DFT results

[r2SCAN meta-GGA] tetragonal Ag2CuPbTe4 [I-42m, #121]: average volume per atom = 31.7 Å³ per atom
[DFT (PBEsol)] trigonal BaAlZn2Ga2 [P-3m1, #164] (remark: doubtful): mean density of states in a window of roughly ±0.2 eV centred on EF = 0.459 states/eV per atom
[HSE06 hybrid DFT] tetragonal AgCuHgSnTe4 [I-4, #82]: electron effective mass m* = 0.04 m_0
[DFT (PBEsol)] rhombohedral Mg2Cu3S4Te [R3m, #160]: mean density of states in a window of roughly ±0.2 eV centred on EF = 0.616 states/eV per atom
[r2SCAN meta-GGA] tetragonal PbO2 [I4/m, #87], under uniaxial strain of -1.5% in the [110] direction (remark: without LO-TO splitting): highest optical phonon frequency at Γ = 630 cm⁻¹ [measured: unstrained PbO2 (P42/mnm): highest zone-centre phonon = 653 cm⁻¹ (Raman)]
[Stillinger-Weber (force field)] cubic ZnS, biaxial ε∥ = +0.8%, (110) plane (remark: without LO-TO splitting): highest optical phonon frequency at Γ = 471 cm⁻¹ [measured: unstrained ZnS (F-43m): highest zone-centre phonon = 277.5 cm⁻¹ (16 K, Raman scattering)]
[PET-OMat-S (machine-learned potential)] BeHg3S4 [P-43m]: Poisson's ratio (Voigt–Reuss–Hill average) = 0.323, speed of sound (longitudinal, polycrystalline) = 3.643 km s⁻¹, transverse elastic wave velocity in the polycrystal = 1.863 km s⁻¹, ΘD (elastic) = 218.1 K
[DFT (PBEsol)] rhombohedral VTa4 [R-3m, #166]: wavenumber of the lowest-lying optical phonon at the Brillouin zone centre (negative if imaginary) = 112.0 cm⁻¹, ρab (phonon-limited, 300 K) = 23.78 micro-ohm cm, ρc (phonon-limited, 300 K) = 20.65 micro-ohm cm, λ = 0.987, electronic mean free path ℓ at 300 K = 2.559 nm
[r²SCAN+D3(BJ)] monoclinic PtS2Cl2 [C2/m, #12], under uniaxial strain of +2.4% in the [010] direction (remark: without LO-TO splitting): highest optical phonon frequency at Γ = 461 cm⁻¹
[r2SCAN meta-GGA] cubic La7In [Fm-3m, #225]: bulk modulus K = 29 GPa
[r²SCAN+rVV10] monoclinic Cd2GeO4 [C2/m, #12]: formation energy from the elements = -1.47 eV per atom
[r2SCAN meta-GGA] tetragonal Zn2SeS [P-4m2, #115], superlattice, 4/4 stacking: calculated bandgap energy = 2.11 eV